Computed values

* rhombohedral NaNCO (space group No. 160): DFT-PBE mh* (harmonic average over directions) 2.628 m₀
* K3OI (space group Pm-3m): DFT-PBEsol cell volume per atom 29 Å³ per atom; vs measured: volume 29.49 Å³/atom (diffraction)
* cubic CsRb3F4 (space group No. 221): DFT-PBE CsF–RbF mixing energy (Fm-3m endmembers as reference) 12.63 meV atom⁻¹
* rhombohedral MgZnSe2 (space group No. 166), +1.12% shear strain between [11-20] and [0001]: HSE06@PBE computed lowest direct band-gap energy E_dir 1.468 eV
* Na4HCl3 (space group Pm-3m): DFT-PBE polycrystalline shear modulus in the Voigt-Reuss-Hill approximation 14.46 GPa, E_Hill 35.89 GPa, maximum zone-centre vibrational frequency of the computational cell 426.7 cm⁻¹, Poisson's ratio (Voigt–Reuss–Hill average) 0.241, polycrystalline P-wave velocity 4.733 km/s, transverse elastic wave velocity in the polycrystal 2.765 km/s
* tetragonal LaAlGe (space group No. 129): DFT-r2SCAN mean density of states in a window of roughly ±0.2 eV centred on EF 0.598 states/eV per atom
* tetragonal RbN3 (space group No. 123), at 12 GPa: DFT-r2SCAN cell volume per atom 15 Å³ per atom
* trigonal HfZrCN (space group No. 156): MACE-MPA-0 (machine-learned potential) lowest Γ-point phonon frequency excluding acoustic modes (imaginary reported as negative) 152.3 cm⁻¹
* rhombohedral CaCN2 (space group No. 166), at 5 GPa: DFT-r2SCAN cell volume per atom 14 Å³ per atom; vs measured: CaCN2 (R-3m) at ambient pressure: volume 14.54 Å³/atom (diffraction)
* tetragonal InAl2NAs2 (space group No. 119): PET-OMAD-S (machine-learned potential) polycrystalline shear modulus in the Voigt-Reuss-Hill approximation 34.50 GPa, E_Hill 91.42 GPa, C11 145.7 GPa, C12 62.69 GPa, C13 71.59 GPa, C33 95.02 GPa
* sederholmite (NiSe): DFT-PBEsol mean density of states in a window of roughly ±0.2 eV centred on EF 0.629 states/eV per atom, average Fermi velocity 4.186 10⁵ m/s, polycrystalline shear modulus in the Voigt-Reuss-Hill approximation 30.96 GPa, E_Hill 86.41 GPa, C11 189.9 GPa, C12 130.0 GPa
* tetragonal MgHgS2 (space group No. 115): PET-MAD-S 1.6+D3(BJ) (machine-learned potential) compression modulus 59 GPa
* CaO, at 8 GPa: DFT-PBEsol C44 77.56 GPa, Poisson's ratio (Voigt–Reuss–Hill average) 0.246, polycrystalline P-wave velocity 8.632 km/s, transverse elastic wave velocity in the polycrystal 5.009 km/s, θD from elastic constants 708.2 K; vs measured: CaO (Fm-3m) at ambient pressure: Poisson's ratio 0.21 (isotropic average of measured elastic constants), Debye temperature 670 K (298 K, from elastic constants); CaO (NaCl type, Fm-3m) at ambient pressure: C44 81 GPa (single crystal, 298 K); CaO (rock salt, Fm-3m) at ambient pressure: longitudinal speed of sound 8.211 km/s (single crystal, 298 K, Hill average from single-crystal constants, ultrasonic pulse), transverse speed of sound 4.932 km/s (298 K, Hill average of single-crystal constants, ultrasonic pulse)
* zincblende ZnS, -0.8% biaxial strain in the (001) plane: PET-OMat-S (machine-learned potential) strain energy per atom 0.759 meV atom⁻¹, mean in-plane stress σ∥ (positive = tensile) -0.747 GPa
* cristobalite-like BPO4, at 1.5 GPa: DFT-PBEsol average electron effective mass 0.57 m₀
* LaZn (space group Pm-3m), at 4 GPa: DFT-PBEsol cell volume per atom 23 Å³ per atom; vs measured: LaZn (Pm-3m) at ambient pressure: volume 26.37 Å³/atom (diffraction)